Calculated properties

HfWO4 (Cmmm, orthorhombic), -1.5% biaxial strain in the (001) plane by GGA-PBE → average volume per atom 12.1 Å^3/atom
Pb5S4Se (I4/mmm, tetragonal), at 3 GPa by DFT-LDA → unit cell dimension a 4.107 Å, lattice parameter c 29.03 Å, ρ 8.434 g/cm^3, mean nearest-neighbour distance 2.880 Å, minimum first-shell coordination distance d_min of Pb 2.865 Å, longest Pb bond length in the first coordination shell 2.968 Å
CoAl2 (P-3m1, trigonal) by r²SCAN → average volume per atom 13.4 Å^3/atom
cubic KMnF3 by PBEsol+U → largest on-site spin moment 4.213 Bohr magnetons; vs experimental value: ordered moment 5.1 μB (perovskite, for Mn, neutron diffraction)
MgMn2Se3 (Cmcm, orthorhombic), +3% biaxial strain in the (001) plane by GGA-PBEsol → total magnetic moment per atom 0.00 μB/atom
Sc2PBr (P4/mmm, tetragonal) by rSCAN → density of electronic states g(E) within roughly 0.2 eV on either side of the Fermi level 1.147 states/eV per atom, ⟨vF⟩ 2.738 10⁵ m/s
CuSe (P4/nmm, tetragonal), +0.8% biaxial strain in the (001) plane by PBE+D3(BJ) → frequency of the lowest Γ-point optical mode (negative values denote imaginary frequencies) 108.5 cm-1
Ga4AsSb3 (Amm2) by HSE (remark: doubtful: the gap is so narrow that the bands may be crossed or inverted) → calculated VBM–CBM gap 0.06 eV; vs experimental value: GaAs0.25Sb0.75 (alloy, F-43m): band gap 0.68 eV (polycrystal, 300 K, optical)
1T-HfSe2 (P-3m1), +3% shear strain between [11-20] and [0001] by PBE+D3(BJ) → frequency of the lowest Γ-point optical mode (negative values denote imaginary frequencies) 92.69 cm-1
InGaPSb (P3m1, trigonal), on the lattice of InGaAsSb by PBEsol+D3(BJ) → density of electronic states g(E) within roughly 0.2 eV on either side of the Fermi level 0.145 states/eV per atom
BaCdCr4O8 (Imm2) by PBE+U → unit cell dimension a 8.259 Å, lattice parameter b 9.723 Å, lattice parameter c 5.030 Å
YFe4Al8 (I4/mmm, tetragonal) by GGA-PBE → density of electronic states g(E) within roughly 0.4 eV on either side of the Fermi level 0.535 states/eV per atom, degree of spin polarisation around EF -35.43 %, largest on-site spin moment 1.606 Bohr magnetons
Pb2FeTaO6 (Pmm2, orthorhombic), -1% biaxial strain in the (010) plane by GGA-PBEsol (remark: not the ground state) → total magnetic moment per atom 0.42 μB/atom
In3AlAs3Sb (Pmm2, orthorhombic) by PET-OMAD-S (machine-learned potential) → average volume per atom 28.3 Å^3/atom
Cu2Co5Ni (P4/mmm, tetragonal) by PET-OMat-S (machine-learned potential) → G_VRH 76.96 GPa, Young's modulus (Voigt–Reuss–Hill average) 201.2 GPa, C11 314.8 GPa, C12 77.71 GPa, C13 139.1 GPa, C33 223.9 GPa
Rb2ThF6 (P-62m, hexagonal), on the lattice of K2ThF6 by r²SCAN → mean nearest-neighbour distance 2.399 Å, ⟨dNN⟩ (Rb site, 9-fold coordination) 2.786 Å
half-Heusler YPtBi, -3% biaxial strain in the (111) plane by GGA-PBEsol → unit cell dimension a 6.579 Å, ρ 11.53 g/cm^3, mean nearest-neighbour distance 2.822 Å, minimum first-shell coordination distance d_min of Y 2.825 Å, longest Y bond length in the first coordination shell 2.921 Å, out-of-plane strain ε⊥ for the (111) orientation 2.730 %; vs experimental value: unstrained YPtBi (F-43m): a = 6.651 Å (single crystal)
FePt2Li (P4/mmm) by MACE-MPA-0 (machine-learned potential) (remark: not the ground state) → average volume per atom 13.8 Å^3/atom
Ga2AlN3 (I-4m2, tetragonal) by MACE-MPA-0 (machine-learned potential) → average volume per atom 11.3 Å^3/atom
Co3Cu3Sb2 (P-4m2, tetragonal) by r²SCAN → calculated VBM–CBM gap 0.00 eV
B2 YZn by PET-MAD-S 1.6 (machine-learned potential) → average volume per atom 22.7 Å^3/atom; vs experimental value: volume 22.90 Å³/atom (diffraction)
CuO (P42/mmc, tetragonal), +2% uniaxial strain along [100] by AM05 → density of electronic states g(E) within roughly 0.2 eV on either side of the Fermi level 0.550 states/eV per atom, ⟨vF⟩ 2.999 10⁵ m/s
Mo2SSe3 (P-3m1, trigonal), -0.75% biaxial strain in the (0001) plane by GFN1-xTB (tight binding) (remark: doubtful: it relaxed to a cell whose proportions differ from the given one's by over 8%) → calculated VBM–CBM gap 0.92 eV
CdSnO3 (R32, rhombohedral), +1% biaxial strain in the (11-20) plane by GGA-PBE (remark: doubtful) → directional harmonic mean hole mass ⟨1/mh*⟩⁻¹ 1.736 m₀
GdMn2F8 (I-42m, tetragonal) by PBE+U → formation enthalpy -3.37 eV per atom
Th2Zn (I4/mcm, tetragonal) by PET-OMat-S (machine-learned potential) → formation enthalpy -0.13 eV per atom
Ga2SeS (P-6m2), -2% uniaxial strain along [1-100] by optB88-vdW → directional harmonic mean hole mass ⟨1/mh*⟩⁻¹ 0.301 m₀
Pb2HfSnO6 (P4/mmm) by revPBE → calculated VBM–CBM gap 2.26 eV
Ca2AgAuP2 (P-6m2, hexagonal) by r²SCAN (remark: doubtful) → density of electronic states g(E) within roughly 0.2 eV on either side of the Fermi level 0.019 states/eV per atom
RuFeAl2 (P4/mmm, tetragonal) by GGA-PBE → density of electronic states g(E) within roughly 0.2 eV on either side of the Fermi level 0.928 states/eV per atom, ⟨vF⟩ 3.466 10⁵ m/s, degree of spin polarisation around EF -49.78 %
As4NI (P3m1, trigonal) by DFT-LDA → formation enthalpy 0.22 eV per atom
SiS2-type BeBr2 by r2SCAN+D3(BJ) → frequency of the lowest Γ-point optical mode (negative values denote imaginary frequencies) 51.64 cm-1